{"formula": "Ta₂NbC₃", "sg": "I4/mmm, No. 139", "xc": "PBE", "density of states N(E) averaged over approximately E_F ± 0.4 eV [states/eV per atom]": 0.312}
{"formula": "Ru₂CoSn", "sg": "Fm3̄m, No. 225", "case": "Mo at the Ru position, site fraction 1/16", "xc": "PBE", "remark": "doubtful", "density of states N(E) averaged over approximately E_F ± 0.4 eV [states/eV per atom]": 1.365, "spin polarization ratio near the Fermi energy [%]": -27.66, "net magnetic moment of the simulation cell (spin only) [μB]": 20.89, "largest single-site spin moment (m_max) [μB]": 1.872}
{"formula": "HfTiH2", "sg": "Pm", "xc": "PBE", "density of states N(E) averaged over approximately E_F ± 0.4 eV [states/eV per atom]": 0.574}
{"formula": "VNbC₂", "sg": "P6̄m2, No. 187", "xc": "PBEsol", "density of states N(E) averaged over approximately E_F ± 0.4 eV [states/eV per atom]": 0.792, "spin polarization ratio near the Fermi energy [%]": 1.41, "largest single-site spin moment (m_max) [μB]": 0.236}
{"formula": "PdCrO₂", "sg": "C2/m, No. 12", "xc": "PBE", "density of states N(E) averaged over approximately E_F ± 0.4 eV [states/eV per atom]": 0.269, "largest single-site spin moment (m_max) [μB]": 2.373, "experiment": "PdCrO2 (delafossite, R-3m): ordered moment = 2.2 μB (single crystal, for Cr, 2 K, single-crystal neutron diffraction)"}
{"formula": "Pt₃TeSe₅", "sg": "P3m1, No. 156", "case": "Cl at the Se position (site 4 of 5), with 20% chlorine", "xc": "rVV10", "density of states N(E) averaged over approximately E_F ± 0.4 eV [states/eV per atom]": 0.445}
{"formula": "Ti₄TaNb₂Al₉", "sg": "Pmmm, No. 47", "case": "neutral Ta antisite on the Nb site (site 1 of 2), cell size N_atoms = 32", "xc": "LDA", "density of states N(E) averaged over approximately E_F ± 0.4 eV [states/eV per atom]": 0.616}
{"formula": "FeSe (ferrous selenide)", "sg": "P6₃/mmc, No. 194", "case": "As at the Se position, with 25% arsenic", "xc": "PBEsol", "density of states N(E) averaged over approximately E_F ± 0.4 eV [states/eV per atom]": 1.034, "spin polarization ratio near the Fermi energy [%]": -27.42}
{"formula": "Fe₂SSe", "sg": "P4/nmm, No. 129", "case": "Sb at the Se position, 25% Sb doping, +1.5% biaxial strain in the (001) plane", "xc": "PBE", "density of states N(E) averaged over approximately E_F ± 0.4 eV [states/eV per atom]": 0.747, "spin polarization ratio near the Fermi energy [%]": -25.87, "net magnetic moment of the simulation cell (spin only) [μB]": 2.56, "largest single-site spin moment (m_max) [μB]": 0.741}
{"formula": "Co₃Ge₂Se₂", "sg": "R3̄m, No. 166", "xc": "WC", "density of states N(E) averaged over approximately E_F ± 0.4 eV [states/eV per atom]": 0.803}
{"formula": "Si₅C₃Ge₂", "sg": "Cm, No. 8", "xc": "PBE", "density of states N(E) averaged over approximately E_F ± 0.4 eV [states/eV per atom]": 0.203}
{"formula": "MoVS4", "sg": "P-6m2", "case": "Fe substituting for V, 1 in 4", "xc": "LDA", "density of states N(E) averaged over approximately E_F ± 0.4 eV [states/eV per atom]": 0.180, "net magnetic moment of the simulation cell (spin only) [μB]": 0.000, "largest single-site spin moment (m_max) [μB]": 0.000}
{"formula": "MoGeSi", "sg": "I4mm, No. 107", "xc": "PBEsol", "density of states N(E) averaged over approximately E_F ± 0.4 eV [states/eV per atom]": 0.194}
{"formula": "Pt₃In₇", "sg": "Im3̄m, No. 229", "xc": "LDA+SOC", "remark": "doubtful", "density of states N(E) averaged over approximately E_F ± 0.4 eV [states/eV per atom]": 0.304}
{"formula": "In4Te3", "sg": "R-3m", "case": "Sb substituting for In (next to 6 Te), 1 in 16", "xc": "r2SCAN", "remark": "doubtful", "density of states N(E) averaged over approximately E_F ± 0.4 eV [states/eV per atom]": 0.377}
{"formula": "Fe₂Co₃Al", "sg": "P4/mmm, No. 123", "xc": "PBE", "density of states N(E) averaged over approximately E_F ± 0.4 eV [states/eV per atom]": 0.514, "spin polarization ratio near the Fermi energy [%]": -28.82, "largest single-site spin moment (m_max) [μB]": 2.797}